compound & space group & system & theory & net magnetic moment [μB per atom] & experiment \\
\hline
Mn$_4$PtPdNi$_2$ & Cmmm & under 10 GPa pressure & DFT (PBEsol) & 0.95 & - \\
OsS$_2$Br$_{12}$ & C2/m & under 0.5 GPa pressure & rVV10 & 0.13 & - \\
Fe$_5$Co$_4$Ni & P4/m & shear strain of +3% between the [100] and [001] directions & DFT (PBEsol) & 2.11 & unstrained Fe5Co4Ni (alloy, Im-3m): saturation moment per atom 2.126 μB (300 K, VSM saturation at room temperature) \\
NiAg2Cu4 & R3m & at 5 GPa & r2SCAN meta-GGA & 0.06 & - \\